[r²SCAN] A15 Nb3Ga [Pm-3n]: density = 8.414 g/cm³, mean distance to the nearest neighbour = 2.657 Å, lattice constant a = 5.162 Å, mean distance from Ga to its 12 nearest neighbours = 2.886 Å; vs lab value: a = 5.163 Å
[AM05] AlInPAs [I212121] (remark: doubtful: it includes the strain energy of another functional's geometry): formation energy = -0.33 eV/atom
[r²SCAN] CsTlClI [P4mm], (110) surface, 3.4 Å film: ionization energy = 5.12 eV
[GGA-PBEsol] chalcopyrite lithium gallium telluride: static dielectric constant = 10.0
[GGA-PBEsol] Ti2Nb2CoRu3 [Fmmm, no. 69]: density = 9.181 g/cm³, mean distance to the nearest neighbour = 2.660 Å, lattice constant a = 6.153 Å, lattice constant b = 8.678 Å, lattice constant c = 8.721 Å, mean distance from Ru to its 8 nearest neighbours = 2.664 Å
[GGA-PBEsol] (11-20) ordered Ga0.8Al0.2P surface [R3m, no. 160], 5.8 Å thick film: electron affinity = 5.14 eV
[BLYP] ordered Zn0.5Cd0.5Cr2S4 [F-43m, no. 216]: largest spin moment on one atom = 3.032 μB
[EAM (force field)] Fe2Co5 [C2/m, no. 12]: volume = 11.2 Å³/atom
[GGA-PBEsol] CaMgFeH6 [F-43m, no. 216], Al substitutional on Fe (AlFe), 1/4 substitution: computed widest gap near the Fermi level = 1.179 eV, computed gap between filled and empty levels = 0.000 eV
[PET-OMAD-S (machine-learned potential)] SiGe [Pmma], (001) surface, 22.4 Å film, hydrogen-capped: surface energy relative to the bulk and H2 molecules = 0.584 J/m²
[GGA-PBEsol] (11-20) NaCoOTe surface [R3m, no. 160], 9.8 Å thick film (remark: doubtful: the cells may differ in a second way, such as a distortion that only some of them made, so their differences needn't come from the stated change): surface energy = -0.17 J/m2
[GGA-PBEsol] (100) VCoSi surface [Pnma, no. 62], 6.0 Å thick film (remark: doubtful: it includes the strain energy of another functional's geometry): surface energy = 3.44 J/m2